First-principles data

Calculations on monoclinic Na2SrCo(PO4)2 (P2_1/c, no. 14) with DFT (r2SCAN) (remark: the magnetic order is undecided) yield a highest magnetic moment on any atom of 2.60 μB, a saturation magnetisation μ_0M_s of 0.00 T and a ferromagnetic stabilization energy relative to the lowest competing magnetic order of -2 meV per magnetic atom.

With DFT (r2SCAN), we obtain for orthorhombic CaCo2N2 (Immm, no. 71) a highest magnetic moment on any atom of 0.83 μB and a magnitude of the spin polarization at the Fermi level of 22 %.

As measured, NpGa2 (P6/mmm) has an ordered moment of 2.39 μB (for Np, Mössbauer spectroscopy and magnetization). Calculations on hexagonal NpGa2 (P6/mmm, no. 191) with DFT (r2SCAN) yield a highest magnetic moment on any atom of 3.85 μB, a saturation magnetisation μ_0M_s of 0.00 T, a magnitude of the spin polarization at the Fermi level of 0.0 % and a ferromagnetic stabilization energy relative to the lowest competing magnetic order of -15 meV per magnetic atom.

With DFT (r2SCAN), we obtain for tetragonal RbLaCu2O4 (P4/mmm, no. 123) a highest magnetic moment on any atom of 0.46 μB, a saturation magnetisation μ_0M_s of 0.00 T and a ferromagnetic stabilization energy relative to the lowest competing magnetic order of -33 meV per magnetic atom.

With DFT (r2SCAN), we obtain for hexagonal Sc2RhAl3 (P6_3/mmc, no. 194) a highest magnetic moment on any atom of 0.12 μB, a saturation magnetisation μ_0M_s of 0.04 T, a magnitude of the spin polarization at the Fermi level of 20 % and a ferromagnetic stabilization energy relative to the lowest competing magnetic order of 5 meV per magnetic atom.

Calculations on tetragonal MnVO4 (P-42_1m, no. 113) with DFT (r2SCAN) yield a highest magnetic moment on any atom of 2.50 μB, a saturation magnetisation μ_0M_s of 0.00 T and a ferromagnetic stabilization energy relative to the lowest competing magnetic order of -2.7 meV per magnetic atom.

With DFT (r2SCAN), we obtain for CuGaF6 (R-3) a highest magnetic moment on any atom of 1.24 μB, a saturation magnetisation μ_0M_s of 0.00 T and a ferromagnetic stabilization energy relative to the lowest competing magnetic order of -2 meV per magnetic atom.

Calculations on Co3Se4O10Cl2 (C2/m) with r2SCAN+U yield a highest magnetic moment on any atom of 2.62 μB, a saturation magnetisation μ_0M_s of 0.12 T and a ferromagnetic stabilization energy relative to the lowest competing magnetic order of -3 meV per magnetic atom.

Calculations on trigonal K2LiCrBr6 (P-3m1, no. 164) with r2SCAN+rVV10 yield a highest magnetic moment on any atom of 2.84 μB, a saturation magnetisation μ_0M_s of 0.00 T and a ferromagnetic stabilization energy relative to the lowest competing magnetic order of -3 meV per magnetic atom.

Calculations on rhombohedral Ti3Nb3Sn2 (R32, no. 155) with DFT (PBE) yield a highest magnetic moment on any atom of 0.08 μB, a saturation magnetisation μ_0M_s of 0.03 T, a magnitude of the spin polarization at the Fermi level of 2 % and a ferromagnetic stabilization energy relative to the lowest competing magnetic order of 0.0 meV per magnetic atom.

Calculations on Sc6FeZn2 (I4/mmm) with DFT (PBEsol) (remark: the magnetic order is undecided) yield a highest magnetic moment on any atom of 0.10 μB, a saturation magnetisation μ_0M_s of 0.02 T, a magnitude of the spin polarization at the Fermi level of 13 % and a ferromagnetic stabilization energy relative to the lowest competing magnetic order of 2 meV per magnetic atom.

With r2SCAN+U, we obtain for Cs3NiSiO5 (P1) a highest magnetic moment on any atom of 0.79 μB, a saturation magnetisation μ_0M_s of 0.00 T and a ferromagnetic stabilization energy relative to the lowest competing magnetic order of -6.8 meV per magnetic atom.

As measured, GdI2 (P63/mmc) has a saturation moment per atom of 2.443 μB (powder, magnetisation). With r2SCAN+rVV10, we obtain for monoclinic GdI2 (P2/c, no. 13) a highest magnetic moment on any atom of 7.29 μB, a saturation magnetisation μ_0M_s of 0.00 T, a magnitude of the spin polarization at the Fermi level of 0.0 % and a ferromagnetic stabilization energy relative to the lowest competing magnetic order of -6 meV per magnetic atom.

Calculations on cubic TiTc2Ge (Fm-3m, no. 225) with DFT (r2SCAN) yield a highest magnetic moment on any atom of 0.11 μB, a saturation magnetisation μ_0M_s of 0.04 T and a magnitude of the spin polarization at the Fermi level of 5 %.

With r2SCAN+rVV10, we obtain for hexagonal RbScBr3 (P6_3/mmc, no. 194) a highest magnetic moment on any atom of 0.33 μB, a saturation magnetisation μ_0M_s of 0.00 T, a magnitude of the spin polarization at the Fermi level of 0.0 % and a ferromagnetic stabilization energy relative to the lowest competing magnetic order of -4 meV per magnetic atom.

With DFT (r2SCAN), we obtain for tetragonal Sr3CuFe2O8 (P4/mmm, no. 123) a highest magnetic moment on any atom of 3.22 μB, a saturation magnetisation μ_0M_s of 0.00 T, a magnitude of the spin polarization at the Fermi level of 0.0 % and a ferromagnetic stabilization energy relative to the lowest competing magnetic order of -8 meV per magnetic atom.